First-principles data

Within DFT (r2SCAN), Zr4TiCrN6 [C2/m] is found to have a net magnetic moment of 0.17 μB/atom.
Within DFT (r2SCAN), SrIn2O4 [Ama2] (+0.75% biaxial strain in the (001) plane) is found to have a lattice constant a of 9.015 Å, a lattice constant b of 9.457 Å, a lattice constant c of 5.850 Å, a density of 5.078 g/cm³, a mean distance to the nearest neighbour of 2.101 Å and a shortest distance from In to its first shell of neighbours of 2.032 Å.
Within G0W0+BSE, C14H24Si2 [C2/m] is found to have a binding energy of the lowest direct exciton of 2.516 eV and a refractive index at 589 nm with excitons of 1.632.
ordered YTa0.5Nb0.5N2O [Pm] was studied in B3LYP, where its calculated smallest direct gap equals 3.933 eV.
Y3AgPd2Si2Ge [Amm2] was studied in PBEsol+DMFT, where its calculated band gap equals 0.00 eV.
Within hybrid DFT (HSE06), Zr6C3N [C2] is found to have a calculated band gap of 0.00 eV.
Within PET-OMat-S (machine-learned potential), Fe7InN2 [Fm-3m] (remark: without LO-TO splitting) is found to have a highest zone-center phonon frequency of 587 cm-1.
Rh6PdPt [Cmmm] was studied in DFT (PBEsol), where its formation energy equals 0.02 eV/atom.
Within DFT (PBEsol), Mn2Co3Sn [Cmmm] is found to have a formation energy of -0.01 eV/atom.
Sc4In3Se [Cmmm] (on the lattice of Sc4In3Te) was studied in DFT (r2SCAN), where its mean distance to the nearest neighbour equals 2.852 Å and its mean distance from the Se site to its 6 nearest neighbours equals 2.747 Å.
Fe7GaN2 [P4/mmm] was studied in PET-OMat-S (machine-learned potential), where its shear modulus (Hill average) equals 51.13 GPa, its Young's modulus (Hill average) equals 136.6 GPa, its elastic constant C11 equals 233.8 GPa, its elastic constant C12 equals 81.89 GPa, its elastic constant C13 equals 90.61 GPa and its elastic constant C33 equals 256.4 GPa.
Within DFT (r2SCAN), 27H-silicon carbide (+1% uniaxial strain along [11-20]) is found to have a volume of 10.4 Å³/atom. In experiments on unstrained SiC (24-layer polytype, R3m), the volume is 10.37 Å³/atom (diffraction).
Pb3SnSeSTe2 [Pm] (Pm order with 20% unlike pairs) was studied in SevenNet-0 (machine-learned potential), where its volume equals 31.4 Å³/atom.
C16H10O4S10 [P-1] was studied in r2SCAN+D3(BJ) (remark: without LO-TO splitting), where its highest zone-center phonon frequency equals 3182 cm-1.
Within DFT-LDA, Ti2Co7 [Fmmm] is found to have a net magnetic moment of 0.69 μB/atom.
SiH3F [P21/c] (+2.25% shear strain between [001] and [010]) was studied in HSE06+D3, where its mean electron effective mass equals 0.98 m_e.
Within DFT (r2SCAN), TaW4TiN6 [P-6m2] is found to have a formation energy of -0.68 eV/atom.
Within SevenNet-0 (machine-learned potential), Be3HgSe4 [P-43m] is found to have a volume of 20.5 Å³/atom.
ZrTaCoSi2 [I-4m2] was studied in DFT (r2SCAN), where its density of states within about 0.2 eV of the Fermi level equals 0.484 states/eV per atom, its spin polarisation near the Fermi level equals 4.47 %, its shear modulus (Hill average) equals 64.00 GPa, its Young's modulus (Hill average) equals 170.2 GPa, its elastic constant C11 equals 219.4 GPa and its elastic constant C12 equals 139.6 GPa.
Ge3Si4C3 [Cm] (+0.5% biaxial strain in the (100) plane) was studied in hybrid DFT (HSE06), where its calculated band gap equals 0.00 eV.
K3SeF [Pm-3m] was studied in PBEsol+D3(BJ), where its volume equals 24.5 Å³/atom.
Within DFT-LDA, Mo4N3 [I4/mmm] is found to have a density of states within about 0.2 eV of the Fermi level of 0.926 states/eV per atom.
Within hybrid DFT (HSE06), Ni3In2Sn3 [R-3m] is found to have a calculated band gap of 0.00 eV.
Within BLYP, ordered In0.5Al0.5P0.5As0.5 [P3m1] is found to have a volume of 26.1 Å³/atom.
TaNiCu2 [Pmmn] was studied in DFT (r2SCAN), where its formation energy equals -0.05 eV/atom.
ScBi3Se4Te2 [Cm] was studied in PET-OMat-S+D3(BJ) (machine-learned potential), where its formation energy equals -0.61 eV/atom.
Within MS-PBEl, HfVSe2Te2 [Cm] (remark: doubtful) is found to have a density of states within about 0.2 eV of the Fermi level of 0.329 states/eV per atom.
TaIrNi2 [P4/mmm] was studied in DFT (r2SCAN), where its formation energy equals -0.47 eV/atom.
InSnSb [R3m] was studied in SOGGA, where its formation energy equals 0.00 eV/atom.
Ba2BiTaO6 [Pmm2] (-3% uniaxial strain along [010]) was studied in DFT (PBEsol), where its energy relative to the unstrained cell equals 3.222 meV/atom and its uniaxial stress, positive in tension equals -1.926 GPa.
Within BEEF-vdW, La4AuAg2In [R-3m] is found to have a formation energy of -0.47 eV/atom.
Within rVV10, C8H8I4 [P21/c] (+2% uniaxial strain along [010]) is found to have a mean electron effective mass of 1.85 m_e.